With DFT-PBE, we obtain for Cs2CdSe2O6 (R-3m, #166) (remark: doubtful) a hole effective mass (harmonic mean over directions) of 6.609 m0.
With DFT-PBE, we obtain for Ba2LaSbO6 (C2/m, #12) an incompressibility of 115 GPa.
With DFT-PBE, we obtain for NdGeSi (Imma, #74) ((001) plane strained biaxially by -3%) (remark: doubtful) an average DOS within approximately ±0.2 eV of the Fermi level of 1.248 states/eV per atom, a spin polarization near E_F of 65.64 % and an elastic strain energy of 5.899 meV atom⁻¹.
Calculations on a two-dimensional crystal of ordered W0.5Mo0.5Se2 with PBE+SOC yield an ionisation energy of 5.08 eV.
Calculations on PdAuBi8 intermetallic (C222, #21) (-2.25% strain applied along the [010] axis) with DFT-PBEsol yield a unit cell dimension a of 6.696 Å, a b lattice parameter of 12.39 Å, a cell parameter along the c axis of 6.761 Å, a mass per unit volume of 11.69 g/cc, a mean NN distance of 2.913 Å and a distance from bismuth to the closest atom in its first coordination shell of 2.889 Å.
Calculations on Ge3Sn (P-3m1) (+1.6% biaxial strain in the (0001) plane, other dimensions held) with DFT-PBE yield an elastic strain energy of 4.968 meV atom⁻¹ and a mean in-plane stress σ_∥ (positive = tensile) of 1.902 GPa.
Calculations on Li2PtF6 (P42/mnm) (+2% biaxial strain in the (001) plane) with HSE06@PBE yield a calculated band gap of 4.68 eV.
With DFT-PBEsol, we obtain for tetragonal zirconium dioxide (+1% strain applied along the [110] axis) a lowest ω_opt(Γ) (< 0 if imaginary) of 106.3 1/cm, an orientationally averaged electronic relative permittivity ε_r,∞ of 5.600 and an isotropically averaged refractive index n(λ → ∞) of 2.366. Measurements on ZrO2 (tetragonal, P42/nmc) find a refractive index of 2.05 (film, visible region, approximate). Measurements on unstrained ZrO2 (tetragonal, P42/nmc) find an electronic permittivity of 4.9 (average over directions).
With DFT-PBE, we obtain for ordered CoGe0.5Si0.5 (P2_1, #4) (under +3.6% shear between [010] and [100]) an elastic strain energy of 4.826 meV atom⁻¹ and a shear stress τ of 3.662 GPa.
With DFT-r2SCAN, we obtain for LaScB2Se6 (R-3, #148) a hole effective mass (harmonic mean over directions) of 0.557 m0.
With DFT-PBE, we obtain for ZrCrN2 (P-6m2) (remark: doubtful) an average DOS within approximately ±0.2 eV of the Fermi level of 0.460 states/eV per atom.
Calculations on ordered ScIn0.5Ga0.5O3 (P-3m1, #164) with LAK yield a calculated band gap of 2.72 eV.
Calculations on ScGa3Al2N6 (P3m1) with DFT-r2SCAN yield a volume per atom of 11.5 Å3/atom.
Calculations on WSSe (P-6m2, #187) (at 3 GPa) with optB88-vdW yield a calculated band gap of 0.49 eV. Experiment gives WSSe (P3m1) an optical gap of 1.84 eV (film, 1 layer, photoluminescence band centre).
With DFT (LDA), we obtain for FeCoSi4 (iron cobalt silicide) (R-3m, #166) ((0001) plane strained biaxially by +1.2%) an average DOS within approximately ±0.2 eV of the Fermi level of 0.586 states/eV per atom.
Calculations on a two-dimensional crystal of PbSnI4 (lead tin iodide) with DFT-PBE yield an ionisation energy of 6.07 eV.
With DFT-PBE, we obtain for ordered MoSe0.25Te1.75 (P3m1, #156) a hole effective mass (harmonic mean over directions) of 1.468 m0.
Calculations on cubic hafnia with DFT-r2SCAN (remark: doubtful: it includes the strain energy of another functional's geometry) yield an E_f of -3.73 eV per atom. Experiment gives HfO2 (monoclinic, P21/c) a formation enthalpy of -1144.7 kJ/mol (298 K).
Calculations on Al2NP (R3m, #160) ((0001) plane strained biaxially by +3%) with rVV10 yield an elastic strain energy of 18.63 meV atom⁻¹ and a mean in-plane stress σ_∥ (positive = tensile) of 6.106 GPa.
Calculations on spinel Co2TiO4 (Fd-3m) with DFT-r2SCAN (remark: doubtful: it includes the strain energy of another functional's geometry) yield an E_f of -2.06 eV per atom. As measured, it has a formation enthalpy of -1447 kJ/mol (298 K).
With DFT-r2SCAN, we obtain for rock-salt TiC (Fm-3m) (remark: doubtful; without LO-TO splitting) a maximum zone-center phonon frequency (no LO-TO splitting) of 510 1/cm.
Calculations on YBiV2O8 (yttrium bismuth vanadium oxide) (I-4m2, #119) (+3% biaxial (110) strain at constant perpendicular cell length) with CHGNet 0.3.0 (machine-learned potential) yield an elastic strain energy of 18.87 meV atom⁻¹ and a mean in-plane stress σ_∥ (positive = tensile) of 6.676 GPa.
Calculations on WZ indium phosphide with DFT-PBE yield a mass per unit volume of 4.605 g/cc, a mean NN distance of 2.573 Å, a unit cell dimension a of 4.198 Å, a cell parameter along the c axis of 6.889 Å and a closest interatomic contact involving indium of 2.573 Å. In experiments on InP (P63mc), a = 4.142, c = 6.801 Å (nanostructure, X-ray diffraction). In experiments on InP (zincblende, F-43m), the density is 4810 kg/m³ (298 K).
Calculations on SnSi2Ge3 (Imm2) with GFN1-xTB (tight binding) yield a volume per atom of 24.4 Å3/atom.